We ran hybrid DFT (HSE06) on NaCuPO4 (P212121) and found that its electronic permittivity is 2.78, its refractive index is 1.67, its birefringence is 0.074, its reflectance below the gap is 0.063 and its electronic polarisability is 7.40 Å³ per formula unit.
We ran hybrid DFT (HSE06) on orthorhombic NH4V(HPO3)2 (Cmc21, orthorhombic) and found that its electronic permittivity is 2.78, its refractive index is 1.67, its birefringence is 0.140, its reflectance below the gap is 0.063 and its electronic polarisability is 13.6 Å³ per formula unit.
We ran hybrid DFT (HSE06) on WSe2 (P-6m2) and found that its electronic permittivity is 9.92, its refractive index is 3.15, its birefringence is 1.492, its reflectance below the gap is 0.268 and its electronic polarisability is 12.1 Å³ per formula unit. Experiment gives WSe2 (P63/mmc) a refractive index of 4.5. Experiment gives WSe2 (layered, uniaxial, P63/mmc) a size of the birefringence of 1.34 (at 1550 nm, optically negative, spectroscopic ellipsometry).
We ran hybrid DFT (HSE06) on Li2SnSe3 (Cc) and found that its electronic permittivity is 5.04, its refractive index is 2.24, its birefringence is 0.112, its reflectance below the gap is 0.147 and its electronic polarisability is 20.7 Å³ per formula unit.
We ran DFT (r2SCAN) on orthorhombic HgZnS2 (Pmc21, orthorhombic) and found that its electronic permittivity is 6.86, its ionic permittivity is 6.56, its refractive index is 2.62, its birefringence is 0.052, its reflectance below the gap is 0.200 and its electronic polarisability is 14.2 Å³ per formula unit.
We ran r²SCAN+rVV10 and HSE06 on monoclinic FeC6O2N6H8 (C2/m, monoclinic) (remark: has imaginary modes) and found that its electronic permittivity is 2.65, its refractive index is 1.63, its birefringence is 0.358, its reflectance below the gap is 0.057, its electronic polarisability is 20.5 Å³ per formula unit and its highest polar longitudinal frequency is 3343 cm-1.
When monoclinic Nb2Si2O8(SO4) (Cc, monoclinic) is calculated with DFT (r2SCAN), the electronic permittivity is 3.17, the ionic permittivity is 6.24, the refractive index is 1.78, the birefringence is 0.039, the reflectance below the gap is 0.079 and the electronic polarisability is 25.1 Å³ per formula unit.
When tetragonal Ba4CaF10 (I4/m, tetragonal) is calculated with DFT (r2SCAN), the electronic permittivity is 2.27, the ionic permittivity is 5.88, the refractive index is 1.51, the birefringence is 0.001, the reflectance below the gap is 0.041 and the electronic polarisability is 19.6 Å³ per formula unit.
We ran r²SCAN and r²SCAN+rVV10 on monoclinic BiSb3Te6 (Cm, monoclinic) and found that its electronic permittivity is 33.2, its ionic permittivity is 88.8, its refractive index is 5.77, its birefringence is 1.407, its reflectance below the gap is 0.496 and its electronic polarisability is 73.0 Å³ per formula unit.
We ran r²SCAN+U and HSE06 on MnGa2TeO8 (Cmmm) and found that its electronic permittivity is 4.82, its ionic permittivity is 10.3, its refractive index is 2.20, its birefringence is 0.334, its reflectance below the gap is 0.140 and its electronic polarisability is 16.4 Å³ per formula unit.
We ran r²SCAN and r²SCAN+rVV10 on monoclinic KSb (P21/c, monoclinic) and found that its electronic permittivity is 7.24, its ionic permittivity is 2.90, its refractive index is 2.69, its birefringence is 0.692, its reflectance below the gap is 0.210 and its electronic polarisability is 12.1 Å³ per formula unit.
When columbite manganese niobate is calculated with r²SCAN+U and HSE06, the electronic permittivity is 4.83, the ionic permittivity is 17.8, the refractive index is 2.20, the birefringence is 0.109, the reflectance below the gap is 0.140 and the electronic polarisability is 14.2 Å³ per formula unit.
We ran DFT (r2SCAN) on tetragonal MgZn2WN4 (I-42m, tetragonal) and found that its electronic permittivity is 5.86, its ionic permittivity is 5.50, its refractive index is 2.42, its birefringence is 0.160, its reflectance below the gap is 0.173 and its electronic polarisability is 14.6 Å³ per formula unit.
We ran hybrid DFT (HSE06) on monoclinic Li2CrCl4 (C2/m, monoclinic) and found that its electronic permittivity is 2.96, its refractive index is 1.72, its birefringence is 0.065, its reflectance below the gap is 0.070 and its electronic polarisability is 13.1 Å³ per formula unit.
When CuAuF5 (P-1) is calculated with r²SCAN and HSE06, the electronic permittivity is 2.79, the ionic permittivity is 1.90, the refractive index is 1.67, the birefringence is 0.255, the reflectance below the gap is 0.063 and the electronic polarisability is 8.55 Å³ per formula unit.
We ran DFT (r2SCAN) on tetragonal Ag2InBS4 (I-4, tetragonal) and found that its electronic permittivity is 6.83, its ionic permittivity is 3.09, its refractive index is 2.61, its birefringence is 0.036, its reflectance below the gap is 0.199 and its electronic polarisability is 25.5 Å³ per formula unit.
When monoclinic Bi2FeF8 (C2/m, monoclinic) is calculated with r²SCAN+U and HSE06, the electronic permittivity is 2.85, the ionic permittivity is 15.5, the refractive index is 1.69, the birefringence is 0.029, the reflectance below the gap is 0.065 and the electronic polarisability is 14.6 Å³ per formula unit.
When TeSO5 (P-1) is calculated with r²SCAN and r²SCAN+rVV10, the electronic permittivity is 3.59, the ionic permittivity is 17.5, the refractive index is 1.89, the birefringence is 0.168, the reflectance below the gap is 0.096 and the electronic polarisability is 10.3 Å³ per formula unit.
When Gd3YO6 (R-3) is calculated with hybrid DFT (HSE06), the electronic permittivity is 3.68, the refractive index is 1.92, the birefringence is 0.015, the reflectance below the gap is 0.099 and the electronic polarisability is 17.6 Å³ per formula unit.
When Cu3Mo2O10 (P21/c) is calculated with r²SCAN and HSE06, the electronic permittivity is 6.99, the ionic permittivity is 10.6, the refractive index is 2.64, the birefringence is 0.686, the reflectance below the gap is 0.204 and the electronic polarisability is 32.9 Å³ per formula unit.
When GaMoF6 (R-3) is calculated with hybrid DFT (HSE06), the electronic permittivity is 2.37, the refractive index is 1.54, the birefringence is 0.016, the reflectance below the gap is 0.045 and the electronic polarisability is 7.62 Å³ per formula unit.
We ran hybrid DFT (HSE06) on double perovskite Gd2MgIrO6 and found that its electronic permittivity is 4.82, its refractive index is 2.20, its birefringence is 0.072, its reflectance below the gap is 0.140 and its electronic polarisability is 15.6 Å³ per formula unit.
When orthorhombic Na2Cd(PO4)F (Pnma, orthorhombic) is calculated with hybrid DFT (HSE06), the electronic permittivity is 2.50, the refractive index is 1.58, the birefringence is 0.042, the reflectance below the gap is 0.050 and the electronic polarisability is 8.94 Å³ per formula unit.
We ran DFT (r2SCAN) on monoclinic TeO2 (tellurium dioxide) (C2, monoclinic) and found that its electronic permittivity is 4.49, its ionic permittivity is 12.9, its refractive index is 2.12, its birefringence is 0.373, its reflectance below the gap is 0.129 and its electronic polarisability is 6.13 Å³ per formula unit. Experiment gives TeO2 (P41212) a refractive index of 2.27 (at 633 nm). Experiment gives TeO2 (alpha, tetragonal paratellurite, P41212) an electronic permittivity of 5.38 (single crystal, along c, 300 K, FT-IR reflectance). Experiment gives TeO2 (tellurite, Pbca) a size of the birefringence of 0.35 (single crystal, at 671 nm).